Simulation summary

## O3-NaTiS2 (space group R-3m)
LDA results
remark: doubtful: it includes the strain energy of another functional's geometry
enthalpy of formation: -1.5 eV/atom

## BiNbO4 (space group Cmc2_1), (110) facet, film 7.6 angstroms in thickness
HSE06 results
remark: doubtful
theoretical direct band gap: 3.994 eV
measured: bulk BiNbO4 (P-1): band gap 3.36 eV (powder, diffuse reflectance)

## SrAgZn2In (space group Imm2), (100) facet, film 8.7 angstroms in thickness
HISS results
theoretical VBM–CBM gap: 0.0 eV

## ZrTiTe4 (space group P2/m)
optB86b-vdW results
electronic density of states near the Fermi level (within about 0.4 eV): 0.474 states/eV per atom

## YSc2N (space group R-3m)
PBEsol results
enthalpy of formation: -1.0 eV/atom

## Hf2CN (space group R3m), boron-for-carbon substitution (B_C), substitution level 1/7
r2SCAN+D3(BJ)-ATM results
substitution energy: 1.6 eV

## Pd7AlGe2 (space group I4/mmm), (100) facet, film 6.0 angstroms in thickness
LDA results
remark: doubtful: it includes the strain energy of another functional's geometry
surface energy per unit area: 1.7 J m⁻²

## BaPd2GaSb (space group P4/nmm), (100) facet, film 4.6 angstroms in thickness
PBEsol results
WF: 3.2 eV